| crystal | space group | case | theory | remark | result | experiment |
|---|---|---|---|---|---|---|
| Ba₂PdCu₃Sb₄ | P-4m2, tetragonal | neutral Sb vacancy defect (site 1 of 3), 30-atom cell, chemical potentials of the pure elements | r2SCAN | doubtful | formation energy 0.8 eV | - |
| SrMoNiP₂ | I-4m2, tetragonal | (100) facet, film 3.9 angstroms in thickness | PBEsol+SOC | - | net magnetic moment μ 0.4 μB per atom | - |
| rock-salt YN | Fm-3m | Pt substituting for Y, 1 in 16 | r2SCAN+rVV10 | - | total magnetic moment per cell 1 Bohr magnetons; highest spin moment of any atom 0.566 Bohr magnetons | - |
| MgLa₂HfO₆ | R-3, rhombohedral | (11-20) facet, film 8.6 angstroms in thickness | vdW-DF-C09 | - | computed Eg 3.7 eV | - |
| zinc-blende InAs | F-43m | Cl substituting for As, 1 in 16 | TM | doubtful: it includes the strain energy of another functional's geometry | substitution energy E_sub 0.8 eV | - |
| Sc₄SnC₂Se | P-6m2, hexagonal | - | mTASK | - | computed Eg 0.0 eV | - |
| akimotoite (MgSiO₃) | R-3, rhombohedral | W atom occupying a Si lattice site, on 1 of 8 sublattice sites | r2SCAN | - | total magnetic moment per cell 2 Bohr magnetons | - |
| CaZrF₆ | Cmme, orthorhombic | neutral Ca-on-Zr antisite defect, 32-atom cell, chemical potentials of the pure elements | r2SCAN | doubtful: the cell's symmetry or starting geometry may have kept it from a lower structure | formation energy 9.7 eV | - |
| Ca2SnS4 | Pbam | neutral Ca vacancy, 28-atom cell | HSE06 | - | computed largest Eg near the Fermi energy 1.148 eV; computed energy gap between occupied and unoccupied states 0.000 eV; total magnetic moment per cell 1.999 Bohr magnetons; highest spin moment of any atom 0.212 Bohr magnetons | undoped Ca2SnS4 (orthorhombic): band gap 2.32 eV |
| Zr₃Ti₂Ag | P4/mmm, tetragonal | (101) facet, film 11.9 angstroms in thickness | PBEsol | - | surface energy per unit area 1.8 J/m² | - |
| orthorhombic TiNiSi | Pnma, orthorhombic | - | r2SCAN | - | volume per atom 13 Å^3/atom | volume 13.19 Å³/atom (diffraction) |
| MgScHfFe | P4mm, tetragonal | (110) facet, film 4.3 angstroms in thickness | HSE06 | - | work function 3.6 eV | - |
| HfTiInN | P-3m1, trigonal | neutral Ti-on-In antisite defect, 32-atom cell, chemical potentials of the pure elements | r2SCAN+SOC | doubtful: it includes the strain energy of another functional's geometry | formation energy 0.8 eV | - |
| HfGeSe | P4/nmm, tetragonal | (100) facet, film 3.7 angstroms in thickness | r2SCAN+D3(BJ)-ATM | - | work function 4.5 eV | - |
| 2H-AgAlO₂ | - | W atom occupying an Ag lattice site, on 1 of 8 sublattice sites | r2SCAN | - | substitution energy E_sub 3.0 eV | - |
| GeSbTe | Pnna, orthorhombic | 2D sheet, layer count 2 | HSE06+D3(BJ) | - | computed Eg 1.6 eV | - |
| Ti₃PtC₂ | P6₃/mmc, hexagonal | neutral C vacancy defect, 48-atom supercell | r2SCAN | - | mean outward NN displacement Δr around the defect 0.067 Å; maximum host-atom displacement Δr_max 0.072 Å | - |
| CsRbCdHgSb₂ | P3m1, trigonal | Zn atom occupying a Hg lattice site, on 1 of 4 sublattice sites | r2SCAN | - | substitution energy E_sub 0.0 eV | - |
| beta1-Cu₃Al | Fm-3m, cubic | Ti atom occupying an Al lattice site, on 1 of 8 sublattice sites | r2SCAN | doubtful | substitution energy E_sub 1.1 eV | - |
| TiAl2 | Cmmm | Co substituting for Al (site 3 of 3), 1 in 24 | LDA | doubtful: it includes the strain energy of another functional's geometry | substitution energy E_sub 0.4 eV | - |
| MgMnAu14 | P4/mmm | - | r2SCAN | - | lattice parameter a 5.829 Å; cell parameter along the c axis 8.176 Å | - |
| Al6Te5Se | - | sheet | WC | doubtful | conduction band minimum below the vacuum level 3.4 eV | - |
| ordered Hg₀.₅Zn₀.₅Se | Cm, monoclinic | (010) facet, film 10.3 angstroms in thickness | r2SCAN | - | ionization potential 5.7 eV | - |
| Hf₂MoPtSi₂ | Pmn2₁, orthorhombic | - | PBEsol | - | lowest ω_opt(Γ) (< 0 if imaginary) 85.33 cm⁻¹ | - |